Calculated properties

Calculations on GaAs (gallium arsenide) (ε_biax = +2% in the (001) plane) with DFT (r2SCAN) yield an energy relative to the unstrained cell of 6.447 meV/atom and a mean in-plane stress, positive in tension of 2.285 GPa. With DFT-PBEsol, we obtain for Li1 O3 Zn2 (C2/c) a volume of 9.1 Å³/atom. Calculations on Li2AgBi (P4/mmm) (P4/mmm order with 33% unlike pairs) with DFT (LDA) yield a volume of 18.0 Å³/atom. As measured, Li2AgBi (F-43m) has a volume of 19.10 Å³/atom (diffraction). With DFT-PBEsol, we obtain for Cu3 Pt1 (R-3m) a density of states within about 0.2 eV of the Fermi level of 0.337 states/eV per atom and a mean Fermi velocity of 8.568 10⁵ m/s. Calculations on B2 ScRu (under an applied pressure of 16 GPa) with DFT-PBEsol yield a density of states within about 0.2 eV of the Fermi level of 0.771 states/eV per atom, a mean Fermi velocity of 5.900 10⁵ m/s and a melting point of 2626 K. Measurements on ScRu (CsCl type, Pm-3m) at ambient pressure find a melting point of 2210 °C. Calculations on SrPd2As2 (P4/nmm) with DFT-PBE yield a volume of 20.6 Å³/atom. Calculations on GaAlPSb (R3m) (+3% biaxial strain in the (10-10) plane) with DFT-PBE yield a volume of 26.3 Å³/atom. Calculations on Bi2 S3 Sb2 Te3 (Cm) (uniaxial [010] strain of +0.75%) with PET-MAD-S 1.6+D3(BJ) (machine-learned potential) yield a volume of 29.6 Å³/atom.